Calculated properties

tetragonal GaKTe2 [No. 140]
functional: r2SCAN+rVV10
volume: 31.5 Å3/atom

GaAl4Sb5 [Imm2]
functional: r2SCAN+rVV10
volume: 29.0 Å3/atom

CsYHg2Cd2 [P-3m1]
functional: DFT-r2SCAN
volume: 32.1 Å3/atom

trigonal InPb2Se2Br [No. 156]
functional: r2SCAN+rVV10
volume: 30.8 Å3/atom

hexagonal Ca7H12Cl2 [No. 174]
functional: DFT-r2SCAN
volume: 13.1 Å3/atom

orthorhombic Ga2InN3 [No. 36]
functional: DFT-HSE06
volume: 12.6 Å3/atom

orthorhombic Zn2AsN3 [No. 36]
functional: DFT-HSE06
volume: 11.5 Å3/atom

rhombohedral SrBa2TeO6 [No. 148]
functional: DFT-HSE06
volume: 15.8 Å3/atom

KLiSe [P4/nmm]
functional: DFT-r2SCAN
volume: 24.4 Å3/atom
measured: volume 24.62 Å³/atom (diffraction)

tetragonal Pt2SrB2 [No. 139]
functional: DFT-r2SCAN
volume: 16.2 Å3/atom

orthorhombic NbAgO3 [No. 26]
functional: DFT-r2SCAN
volume: 12.3 Å3/atom
measured: NbAgO3 (Pbcm): volume 12.15 Å³/atom (292 K, diffraction)

tetragonal TiNa2Si4O11 [No. 79]
functional: DFT-r2SCAN
volume: 12.7 Å3/atom
measured: TiNa2Si4O11 (I4/m): volume 12.70 Å³/atom (diffraction)